Calculations on Pb₃Ta₃C₄Ge₂ (space group Pmm2) with HSE06 hybrid DFT (remark: doubtful: it includes the strain energy of another functional's geometry) yield a formation energy of 0.99 eV per atom.

With SevenNet-l3i5 (machine-learned potential), we obtain for intermetallic Fe₃Pt₂Co₅ (space group P4/mmm) a formation energy of -0.10 eV per atom.

With MS2, we obtain for the lithium oxide LiO (space group P6₃/mmc) (initialized in the wurtzite phase) a formation energy of -0.80 eV per atom. Measurements on Li2O2 (hexagonal, P63/mmc) find a formation enthalpy of -632.62 kJ/mol, or -1.6392 eV/atom (298 K).

Calculations on Mo2TaS6 (space group C2/m) with HSE06 hybrid DFT (remark: doubtful: it includes the strain energy of another functional's geometry) yield a formation energy of -0.90 eV per atom.

With BEEF-vdW, we obtain for VSn4Se10 (space group P-3m1) (remark: doubtful: it includes the strain energy of another functional's geometry) a formation energy of -0.35 eV per atom.

With DFT (PBEsol), we obtain for the ruthenium silicide Ru₅Si₃ (space group Cmmm) a formation energy of -0.37 eV per atom.

With r2SCAN+rVV10, we obtain for intermetallic MnRh₂Al₄ (space group P4/mmm) a formation energy of -0.76 eV per atom.

With r2SCAN meta-GGA, we obtain for intermetallic Sc₃IrZn₂ (space group P4/mmm) a formation energy of -0.67 eV per atom.

With DFT (PBEsol), we obtain for GaInPSb (space group Pmmm) a formation energy of 0.21 eV per atom.

Calculations on intermetallic YIr₂Zn₃ (space group P6/mmm) with DFT (PBEsol) yield a formation energy of -0.40 eV per atom.

Calculations on Pd5Mn2Sb (space group I4/mmm) with HSE06 hybrid DFT (remark: not the ground state; doubtful: it includes the strain energy of another functional's geometry) yield a formation energy of -0.60 eV per atom.

With r2SCAN meta-GGA, we obtain for intermetallic Ti₅Ni₄Al (space group P4/mmm) a formation energy of -0.35 eV per atom.

Calculations on Mn2Ni9Sb (space group P4/mmm) with DFT (PBEsol) yield a formation energy of -0.10 eV per atom.

Calculations on the zinc tin mercury selenide ZnSn₂HgSe₄ (space group P2/m) with HSE06 hybrid DFT (remark: doubtful: it includes the strain energy of another functional's geometry) yield a formation energy of -0.33 eV per atom.

With DFT (PBEsol), we obtain for the tantalum tin oxide Ta₃SnO₈ (space group P2) a formation energy of -2.51 eV per atom.

Calculations on the iridium germanide IrGe (space group C2/m) with optPBE-vdW yield a formation energy of -0.17 eV per atom. When IrGe (Pnma) is measured, the formation enthalpy is -66.21 kJ/mol (direct synthesis calorimetry).

Calculations on intermetallic CrFePt₂ (space group C2/m) with r2SCAN meta-GGA (remark: doubtful: it includes the strain energy of another functional's geometry) yield a formation energy of -0.11 eV per atom.

Calculations on AlIn₄N₃P₂ (space group Cm) with DFT (PBEsol) yield a formation energy of -0.16 eV per atom.

Calculations on GaB₄N₃P₂ (space group R3m) with DFT (PBEsol) yield a formation energy of -0.40 eV per atom.

Calculations on ZrHf₂SiO₈ (space group Pm) with DFT (PBEsol) yield a formation energy of -3.22 eV per atom.

Calculations on Mg₅SSeTe₃ (space group R3m) with DFT (PBEsol) yield a formation energy of -0.98 eV per atom.

With SevenNet-0 (machine-learned potential), we obtain for the yttrium cobalt indium sulfide Y₃CoInS₇ (space group P6₃) a formation energy of -1.41 eV per atom.

With DFT (PBEsol), we obtain for intermetallic TiPdAl (space group P6₃/mmc) a formation energy of -0.70 eV per atom.

With DFT (PBEsol), we obtain for Ge₃SeTe₂ (space group Immm) a formation energy of -0.12 eV per atom.